First-principles data

Calculations on ordered Na0.5Li0.5InSe2 [I-4, #82] with DFT (LDA) yield a calculated bandgap of 1.50 eV.

With hybrid DFT (HSE06), we obtain for CaZrB4 [P6/mmm, #191] a calculated bandgap of 0.00 eV.

Calculations on Ba2FeO3 [Immm, #71] with HISS (remark: doubtful: it relaxed to a cell whose proportions differ from the given one's by over 8%) yield a calculated bandgap of 1.78 eV.

Calculations on ordered In0.5Ga0.5N [I-42d, #122] ((001) biaxial strain, ε∥ = +1%, ε⊥ = 0) with rSCAN yield a calculated bandgap of 0.66 eV. In the lab, In0.5Ga0.5N (alloy, wurtzite, P63mc) shows a band gap of 1.75 eV (film, 295 K, optical absorption).